DFT results

Q: What does HSEsol give for Ti5Ge3 [P63/mcm]?
A: The volume is 15.4 Å³ per atom.
In the lab, it shows a volume of 16.06 Å³/atom (diffraction).

Q: What does revPBE+D3 give for vanadium(III) oxychloride [Pmmn]?
A: The lattice constant a is 3.268 Å, the lattice constant b is 3.725 Å and the lattice constant c is 7.766 Å.
Measurements on it find a = 3.3, b = 3.78, c = 7.91 Å (diffraction, on the paper's own axes).